Computed values

Task: estimate the WC result for CaTiO3 (calcium titanate) (R3m, rhombohedral) (remark: doubtful: it includes the strain energy of another functional's geometry).
Answer: energy relative to the P4mm structure 5.93 meV/atom

Q: What does DFT-PBEsol give for HfV3Se8 (P1, triclinic)?
A: The net magnetic moment is 0.25 μB/atom.

Q: What does DFT-HSE06 give for LiC (Immm, orthorhombic)?
A: The computed band gap is 4.58 eV.

Task: estimate the DFT-PBE result for HfSiC2 (P-4m2, tetragonal).
Answer: bulk modulus 167 GPa

Q: What does DFT-PBEsol give for alpha-Ga2O3 (R-3c) (remark: without LO-TO splitting)?
A: The highest zone-center phonon frequency is 669 cm-1.
In experiments on Ga2O3 (corundum, R-3c), the highest zone-centre phonon is 686.7 cm⁻¹ (film, Raman scattering).

Q: What does PET-OMat-S (machine-learned potential) give for ordered Hf0.6Ti0.4N (R-3m, rhombohedral) (uniaxial strain ε = +2% along [0001])?
A: The volume is 11.0 Å³/atom.

Task: estimate the r2SCAN+rVV10 result for TaMoSe4 (P-6m2, hexagonal).
Answer: density of states within about 0.2 eV of the Fermi level 0.404 states/eV per atom

Task: estimate the DFT (LDA) result for Ti4Si3Ge (P2/m).
Answer: density of states within about 0.2 eV of the Fermi level 0.519 states/eV per atom

Q: What does DFT-PBE give for ordered Hf0.4Zr0.6N (R-3m, rhombohedral)?
A: The lowest optical phonon at the zone centre (negative if imaginary) is 91.25 cm⁻¹.

Task: estimate the r2SCAN+rVV10 result for Pb2SnTiO6 (P4/mmm, tetragonal).
Answer: computed smallest direct gap 2.190 eV

Task: estimate the LAK result for Sn2O3 (tin sesquioxide) (P21/c, monoclinic).
Answer: computed band gap 1.66 eV

Q: What does DFT-r2SCAN give for BaSrHfSnO6 (Pmmm, orthorhombic) (uniaxial strain ε = +1.6% along [010])?
A: The mean electron effective mass is 0.36 m_e.